{"compound": "MgZnO2(0 0 1)", "space_group": "#141", "system": "8.5 Å thick layer", "method": "r²SCAN", "computed band gap [eV]": 1.93, "observed": "MgZnO2 (alloy, P63mc): band gap 4.5 eV (film)"}
{"compound": "ScAl2Si2(0001)", "space_group": "#164", "system": "18.5 Å thick layer", "method": "EV93", "computed band gap [eV]": 0.00}
{"compound": "Pt2Co5Rh3Ni6", "space_group": "#5", "method": "r²SCAN", "computed band gap [eV]": 0.00}
{"compound": "Pt4Ni4Ga", "system": "(100) film, about 8 Å thick (on the ordered crystal's own axes)", "method": "PBEsol+DMFT", "computed band gap [eV]": 0.00}
{"compound": "NaLi3C2O6", "space_group": "P-3m1", "method": "GGA-PBEsol", "computed band gap [eV]": 3.34}
{"compound": "Sb2AsS2", "space_group": "#12", "system": "two-dimensional crystal, layer count 2", "method": "HSE06+D3", "computed band gap [eV]": 1.28}
{"compound": "M-YTaO4(1 1 0)", "system": "14.2 Å thick layer", "method": "GGA-PBEsol", "computed band gap [eV]": 3.88, "observed": "bulk YTaO4 (C2/c): band gap 5.0 eV (transmittance)"}
{"compound": "K2CaBr4", "system": "(100)-oriented film, slab thickness of about 12 Å, surface indexed in the ordered cell", "method": "HISS+SOC", "computed band gap [eV]": 5.80}
{"compound": "KRhSe2(11-20)", "space_group": "#160", "system": "9.6 Å thick layer", "method": "HSE06", "computed band gap [eV]": 0.83}
{"compound": "CaLaAgSe3(0 1 0)", "space_group": "#11", "system": "8.3 Å thick layer", "method": "N12-SX", "computed band gap [eV]": 3.00}
{"compound": "NaMgCuF6(11-20)", "space_group": "#149", "system": "5.1 Å thick layer", "method": "HSE06", "remark": "doubtful: the run may have ended in a false, metastable or unconverged electronic or spin state", "computed band gap [eV]": 2.51}
{"compound": "ScBiSe3(0 1 0)", "space_group": "#11", "system": "5.9 Å thick layer", "method": "HSEsol", "computed band gap [eV]": 1.34}
{"compound": "ZrCd", "space_group": "P4/nmm", "system": "(110) surface, 6.5 Å film", "method": "LDA", "computed band gap [eV]": 0.00}
{"compound": "Mg4PdZn2", "space_group": "R-3m", "system": "(0001) surface, 21.6 Å film", "method": "LDA", "computed band gap [eV]": 0.00}
{"compound": "TiNb10", "space_group": "C2/m", "method": "r²SCAN+D3(BJ)-ATM", "computed band gap [eV]": 0.00}
{"compound": "Hf2ZrS4Se2", "space_group": "#5", "system": "two-dimensional crystal, layer count 3", "method": "r²SCAN", "computed band gap [eV]": 1.20}